Simulation summary

We ran SevenNet-0 (machine-learned potential) on NdY2O4Cl (P4/mmm) and found that its cell volume per atom is 18.0 Å3/atom. When Ir2RuSi6 (#139) is calculated with PET-OMat-S (machine-learned potential), the cell volume per atom is 15.6 Å3/atom. When Al8La2Mn (#123) is calculated with MACE-MPA-0 (machine-learned potential), the cell volume per atom is 20.3 Å3/atom. We ran DFT-PBEsol on Al3Ga2InN6 (#156) and found that its cell volume per atom is 11.6 Å3/atom. We ran MS2 on CdHgSSe (Pmm2) and found that its cell volume per atom is 27.3 Å3/atom. In the lab, AlSb (F-43m) shows a volume of 28.86 Å³/atom (diffraction). When AlSb (F-43m) is calculated with DFT-PBE, the cell volume per atom is 30.3 Å3/atom. When N3NbTiV (#156) (under biaxial strain of -0.8% in the (11-20) plane) is calculated with DFT-PBE, the cell volume per atom is 9.7 Å3/atom. We ran MACE-MPA-0 (machine-learned potential) on Mg2HfSnO6 (P4/mmm) and found that its cell volume per atom is 13.2 Å3/atom. In experiments on unstrained Si3N4 (P31c), the volume is 10.49 Å³/atom (diffraction). We ran GFN1-xTB (tight binding) on α-silicon nitride (under biaxial strain of -0.75% in the (0001) plane) and found that its cell volume per atom is 11.3 Å3/atom. When SnGeO4 (P2/c) (-1% biaxial strain in the (001) plane) is calculated with PET-MAD-S 1.6 (machine-learned potential), the cell volume per atom is 10.3 Å3/atom. When TaTi3Si4 (Pmmm) (+0.8% uniaxial strain along [100]) is calculated with DFT (LDA), the cell volume per atom is 14.2 Å3/atom. Experiment gives GaP (F-43m) a volume of 20.24 Å³/atom (diffraction). When gallium phosphide (#42) is calculated with rev-vdW-DF2, the cell volume per atom is 23.9 Å3/atom. We ran PET-MAD-S 1.6 (machine-learned potential) on Ba2O6SnTi (#38) (under uniaxial strain of +1.6% in the [001] direction) and found that its cell volume per atom is 13.8 Å3/atom. As measured, F2OSn2 (C2/m) has a volume of 18.87 Å³/atom (diffraction). When F2OSn2 (#12) is calculated with rev-vdW-DF2, the cell volume per atom is 18.7 Å3/atom. We ran DFT-PBEsol on CuOSY (#25) (under 10 GPa) and found that its cell volume per atom is 15.2 Å3/atom. When BaO2Sr (#166) (under biaxial strain of -4.5% in the (0001) plane) is calculated with WC, the cell volume per atom is 17.6 Å3/atom.